Within r2SCAN+rVV10, EuMg2Sb2 (space group P-3m1) is found to have a volume per atom of 29.1 Å³/atom. Experiment gives EuMg2Sb2 (P-3m1) a volume of 29.49 Å³/atom (diffraction).

Within r²SCAN, Mg$_{3}$Ir$_{3}$CuGa$_{2}$ (space group P$\bar{6}$2m, #189) is found to have a number of electrons in occupied 4p states per Ga atom of 2.6 and a Ga 4p-band center vs. E$_{F}$ (occupied states) of -4.18 eV.

YAcW$_{2}$N$_{6}$ (space group C2/c, #15) was studied in r²SCAN, where its average atomic basin volume of yttrium from Bader analysis equals 12.9 Å³, its average atomic basin volume of actinium from Bader analysis equals 22.3 Å³, its average atomic basin volume of tungsten from Bader analysis equals 12.3 Å³ and its average atomic basin volume of nitrogen from Bader analysis equals 16.5 Å³.

Within r2SCAN+rVV10, CsRbCuAs (space group Ama2) is found to have a number of electrons in occupied 4s states per As atom of 1.7, a DOS-weighted average of E − E$_{VBM}$ over occupied As 4s states of -9.82 eV, a number of electrons in occupied 4p states per As atom of 4.6 and a DOS-weighted average of E − E$_{VBM}$ over occupied As 4p states of -1.57 eV.

TlPbCeBr$_{6}$ (space group P$\bar{3}$1c, #163) was studied in HSE06, where its largest sphere-integrated Ce moment magnitude equals 0.99 Bohr magnetons.

La$_{2}$Ag$_{2}$Au (space group Amm2, #38) was studied in r²SCAN, where its DOS at the Fermi level equals 0.68 per eV per atom.

Within GW (G₀W₀@r2SCAN), NbS3-I (space group P-1) is found to have a theoretical band-gap energy of 1.10 eV. Experimentally, NbS3 (P-1) has a band gap of 1.0 eV (photoconduction edge).

Within r2SCAN+rVV10, CuGaCr$_{4}$Te$_{8}$ (space group F$\bar{4}$3m, #216) is found to have a site-resolved magnetic moment (Cu) of -0.10 Bohr magnetons and a site-resolved magnetic moment (Cr) of 3.11 Bohr magnetons.